Computed values

Crystal & Symmetry & System & Functional & Remark & Electron affinity [eV] & lab value \\
\hline
ordered CdS$_{0.75}$Se$_{0.25}$ (11$\bar{2}$0) surface & No. 156 & 6.4 Å film & PBE & - & 4.10 & - \\
SnPbGe2 & R3m & (11-20) surface, 4.5 Å film & LDA & - & 4.35 & - \\
HfO$_{2}$ (100) surface & No. 29 & 10.4 Å film & RPBE & - & 2.78 & HfO2 (phase not stated): electron affinity = 2.7 eV \\
Zn3SSeTe(0 1 0) surface & Cm & t_film = 4.1 Å & PBE & - & 3.24 & - \\
1T-PtSSe & - & nanosheet, 1 layer & MS2 & doubtful & 4.78 & - \\
AlGa$_{2}$P$_{2}$Sb (11$\bar{2}$0) surface & No. 156 & 8.1 Å film & rSCAN & - & 4.13 & - \\
Si3Ge2Sn & P3m1 & (11-20) surface, 6.0 Å film, hydrogen-capped & HSE03 & - & 3.10 & - \\
AlCuTe$_{2}$ (11$\bar{2}$0) surface & No. 166 & 4.0 Å film & PBEsol & - & 3.45 & - \\
Al$_{2}$GaAsSb$_{2}$ (100) surface & No. 44 & 6.4 Å film & PBEsol & - & 4.95 & - \\
Sb2SSeTe & - & two-dimensional structure & PBEsol & doubtful & 4.50 & - \\
InLuO$_{3}$ (100) surface & No. 12 & 5.8 Å film & PBE & - & 3.85 & - \\
WS$_{2}$ & No. 194 & nanosheet, 5 layers & RPBE & - & 3.79 & WS2 (R3m): electron affinity = 3.62 eV (film, 1 layer, inverse photoemission with UPS) \\
orthorhombic SnSe & No. 62 & nanosheet, 4 layers & HSE06@PBE & - & 3.51 & SnSe (orthorhombic (GeS-type, Pnma)): electron affinity = 4.03 eV ((100) face, photoemission plus optical absorption) \\
ZrOSe (001) surface & No. 198 & 5.8 Å film & r2SCAN & - & 3.28 & - \\
ordered Cd$_{0.75}$Zn$_{0.25}$O (010) surface & No. 12 & 4.9 Å film & PBE & - & 4.85 & - \\
Ga$_{2}$InAsSb$_{2}$ (11$\bar{2}$0) surface & No. 156 & 6.6 Å film & PBE & - & 4.43 & - \\